First-principles data

HSE06@PBE run on tetragonal Ga2AlN3 (I-4m2, No. 119), +4.5% shear strain between [100] and [001] finished: theoretical minimum direct energy gap = 3.607 eV [measured: Ga2AlN3 (alloy, P63mc): band gap 4.09 eV (film, photoluminescence peak)]
DFT-PBE run on WC-type TaN finished: V/N = 11.0 A^3/atom [measured: volume 10.78 Å³/atom (diffraction)]